DFT results

formula, space group, case, method, remark, result, lab value
Na2Si2O5, #14, -, r2SCAN, -, E_f -2.73 eV atom⁻¹, "formation enthalpy -589.8 kcal/mol (β, 298 K, form stable up to 951 K)"
"niobium-doped WS2 with a dopant concentration of 10^20.4 cm⁻³, grown at 1100 °C and anion share 0.65", -, -, VASP (PBEsol), -, log₁₀ of the free-hole density nh in cm⁻³ 20.40; acceptor ionization energy 0.110 eV; supersaturation Δμ -0.327 eV, -
TiRh3H, #221, (111) facet, r2SCAN+rVV10, -, E_surf 2.55 J m⁻², -
Ba2Sc3Rh9, #71, (001) facet, "learned potential, on a structure that it relaxed and DFT didn't", -, E_ads(H) (MLIP relaxation and energy) -0.60 eV; E_ads(N) (MLIP relaxation and energy) -0.11 eV; adsorption energy of H relative to that of N from a machine-learned potential (structures relaxed with the same potential) -0.49 eV, -
HfP2S6, #43, (110) facet, r2SCAN+rVV10, -, E_vac − E_VBM (semilocal DFT) 6.28 eV; electron affinity χ from a semilocal functional 3.79 eV, -
LiCu3Ge2O6, #12, -, r2SCAN, -, density ρ 5.86 g/cm3; energy of cohesion 4.61 eV atom⁻¹, -
Sr3Al2O5Cl2, #139, -, r2SCAN, -, clamped-ion permittivity ε∞ computed with the r2SCAN functional 3.36, -
dolomite-type BaSn(BO3)2, -, -, GLLB-SC, -, "calculated ΔEg (smallest vertical gap minus band gap, GLLB-SC) 0.23 eV", -
SrSc5Ru4, #129, (001) facet, r2SCAN, -, E_surf 0.35 J m⁻², -
antiferrodistortive SrTiO3, -, -, r2SCAN, -, E_f -3.45 eV atom⁻¹, "SrTiO3 (Pm-3m): formation enthalpy -1671 kJ/mol (298 K, Kubaschewski's thermochemical tables)"
Pt3Ge on Ir/Rh(111) at 150 °C and −2% strain, -, -, RPBE, -, normalized first moment of the d-projected DOS -2.82 eV; lowest energy of exchange with the subsurface layer 0.66 eV; E_ads(CO) -0.844 eV, -
EuCo2P2, #139, -, r2SCAN, -, density ρ 7.15 g/cm3; energy of cohesion 4.59 eV atom⁻¹; DOS at EF 0.63 per eV per atom, -
Lu2Te3, #70, -, r2SCAN+rVV10, -, density ρ 7.49 g/cm3; energy of cohesion 4.89 eV atom⁻¹, density 7.8 g/cm³
BaLa5Sb3, #139, -, PBE, -, magnetization M 0.00 μB/atom, -
"lithium-doped Cu2O with a dopant concentration of 10^17.41 cm⁻³, annealed at 490 °C after growth at 1100 °C, an anion share of 1 and a hydrogen partial pressure of 10^0 bar", -, -, VASP (PBEsol with hybrid band edges), "hydrogen from H2 or its compound with the anion, whichever gives it the lower chemical potential", acceptor ionization energy 0.145 eV, -
MgCu2-type ScNi2, -, -, r2SCAN, -, density ρ 6.71 g/cm3; energy relative to competing phases -65 meV per atom; energy of cohesion 4.93 eV atom⁻¹; DOS at EF 0.63 per eV per atom, -